{"formula": "ordered Rb0.25K0.75F", "sg": "Pm-3m, No. 221", "xc": "DFT (PBEsol)", "enthalpy of formation [eV per atom]": -2.7}
{"formula": "rock-salt ZrN", "case": "ε = +1.5% along [110], all other strain components zero", "lab value": "ZrN (Fm-3m): plasma energy 7.35 eV (film, 295 K, Drude-Lorentz fit to published optical spectra)", "xc": "DFT (PBEsol)", "electronic DOS in a window of about ±0.2 eV centered on the Fermi energy [states/eV per atom]": 0.332, "average Fermi velocity [10⁵ m/s]": 10.14, "directionally averaged bare plasma frequency [eV]": 8.786, "product of resistivity and electron mean free path, averaged over directions [10⁻¹⁶ Ω m²]": 6.657, "elastic strain energy [meV/atom]": 3.578, "uniaxial stress (tension positive) [GPa]": 6.500}